First-principles data

When ReO3-type AlF3 is calculated with HSE06 hybrid DFT, the unit cell dimension a is 3.601 angstrom.
We ran PBEsol+SOC on MgNbRuAl (space group F-43m) and found that its calculated largest Eg near the Fermi energy is 0.300 eV and its calculated E_LUMO − E_HOMO is 0.300 eV.
We ran SCAN+rVV10 on BaYPd2Ga2 (space group P-3m1) (remark: doubtful: it includes the strain energy of another functional's geometry) and found that its heat of formation is -0.85 eV atom⁻¹.
When NaC (space group Immm) is calculated with r2SCAN meta-GGA, the unit cell dimension a is 4.122 angstrom, the lattice parameter b is 5.401 angstrom and the c-axis lattice parameter is 6.320 angstrom. In the lab, it shows a = 4.189, b = 5.386, c = 6.401 Å (diffraction, on the paper's own axes).
When the (010) surface plane of MgRh3In2 (space group Cmmm) (film thickness 6.7 Å) is calculated with DFT-LDA, the electron work function is 4.79 eV.
When the Y(Mo) defect in A15 Mo3Ge (substituted fraction x = 1/24) is calculated with r2SCAN meta-GGA, the ΔE_sub is 1.09 eV.
When Pb4Sn4Se2Te3S3 (space group Pm) is calculated with PET-OMat-S (machine-learned potential), the transverse sound velocity vt of the polycrystalline aggregate is 1.529 km s⁻¹ and the Debye characteristic temperature from elastic data is 160.9 K.
When the (110) surface plane of Pd5Sn (space group Cmme) (film thickness 4.5 Å) is calculated with DFT (PBEsol), the DOS within ~0.2 eV of EF is 1.064 states/eV per atom.
When the (11-20) surface plane of TaNiGa (space group P-6m2) (film thickness 8.2 Å) is calculated with r2SCAN meta-GGA, the nearest-neighbor distance averaged over all atoms is 2.482 angstrom, the slab thickness between the outermost nuclei is 6.709 angstrom and the separation of the closest pair of atoms is 2.314 angstrom.
We ran HSE06 hybrid DFT on the (100) surface plane of Li2BaSiTe4 (space group I-42m) (film thickness 3.7 Å) and found that its surface energy per unit area is 0.29 J m⁻².
We ran DFT (PBEsol) on the N(O) defect in U4Te3O4 (space group I4/mmm) (N doping level: 12.5%) and found that its DOS within ~0.4 eV of EF is 1.744 states/eV per atom, its spin polarisation of the electronic states near the Fermi level is 93.04 %, its cell spin magnetic moment is 18.9 μB and its highest spin moment of any atom is 1.885 μB.
We ran DFT (PBEsol) on the Cu(Zn) defect (site 1 of 6) in Mg2Zn6S7Se (space group Cm) (substituted fraction x = 1/12) and found that its ΔE_sub is 1.71 eV.
When Tl2TeCl4I2 (space group I4/m) is calculated with r2SCAN meta-GGA, the heat of formation is -0.84 eV atom⁻¹.
When the (0001) surface plane of Ag2ZrCl6 (space group R-3) (film thickness 5.8 Å) is calculated with DFT (PBEsol), the ionization energy is 6.78 eV.
When the (11-20) surface of YSeF (space group P63/mmc) (3.9 Å film) is calculated with rev-vdW-DF2 (remark: doubtful: it includes the strain energy of another functional's geometry), the surface energy per unit area is 0.53 J m⁻².
When the Ag(Rh) defect in MgRh2NiC (space group P4/mmm) (substituted fraction x = 1/12) is calculated with HSE06 hybrid DFT, the DOS within ~0.4 eV of EF is 0.256 states/eV per atom.
We ran HSE06 hybrid DFT on the Co(V) defect in TiVCl6 (space group C2/m) (substituted fraction x = 1/4) and found that its calculated largest Eg near the Fermi energy is 1.366 eV, its calculated E_LUMO − E_HOMO is 1.366 eV, its cell spin magnetic moment is 0.000 μB and its highest spin moment of any atom is 2.674 μB.
When FeCo4 (space group P-3m1) is calculated with HSE06 hybrid DFT (remark: doubtful: it includes the strain energy of another functional's geometry), the heat of formation is 0.05 eV atom⁻¹.
When the (11-20) surface plane of Zr2TaSiC4 (space group P3m1) (film thickness 8.5 Å) is calculated with HSE06 hybrid DFT, the calculated Eg is 0.00 eV.
We ran r2SCAN meta-GGA on Rb5AuO2Te (space group P4/mmm) and found that its R(589 nm) is 11.50 %, its refractive index at 589 nm is 2.023, its k at 589 nm is 0.068, its refractive index at 193 nm is 1.573 and its k at 193 nm is 1.225.
We ran HSE06 hybrid DFT on Ba2HfNbO6 (space group I4/mmm) and found that its DOS within ~0.4 eV of EF is 0.210 states/eV per atom.
When the neutral V(Pb) defect (site 2 of 3) in Pb3SnS2Se2 (space group Pmm2) (32-atom supercell, referenced to the pure elements) is calculated with DFT (PBEsol), the energy of formation is 1.95 eV.
When the (100) surface of VOF (space group P41212) (9.2 Å film) is calculated with HSE06 hybrid DFT, the nearest-neighbor distance averaged over all atoms is 1.904 angstrom, the slab thickness between the outermost nuclei is 8.947 angstrom and the separation of the closest pair of atoms is 1.780 angstrom.
We ran HSE06 hybrid DFT on the (100) surface of BaSrAu4 (space group Immm) (7.1 Å film) and found that its calculated Eg is 0.00 eV.